Computed values

PET-MAD-S 1.6 (machine-learned potential) gives AgAl<sub>4</sub>Cu in #166 a V/N of 17.3 A^3/atom.
HSE predicts that hcp Ru in P63/mmc (+1.5% uniaxial strain along [0001]) has a V/N of 13.3 A^3/atom. In the lab, unstrained Ru (P63/mmc) shows a volume of 13.57 Å³/atom (diffraction).